Computed values

We ran MACE-MPA-0 (machine-learned potential) on rhombohedral Hf₂TaMn₃ (R3̄m) and found that its volume is 15.8 Å³ per atom.

We ran PBEsol on MnCo4Al5 (P4/mmm) (-0.75% uniaxial strain along [100]) and found that its volume is 11.5 Å³ per atom.

We ran rVV10 on triclinic C₂₂H₁₂N₂O₂S (P1̄) (at 1.5 gigapascals) and found that its volume is 9.2 Å³ per atom. Measurements on C22H12N2O2S (P-1) at ambient pressure find a volume of 10.21 Å³/atom (173 K, diffraction).

We ran vdW-DF2 on orthorhombic Sr₃VN₃ (Cmcm) and found that its volume is 19.8 Å³ per atom.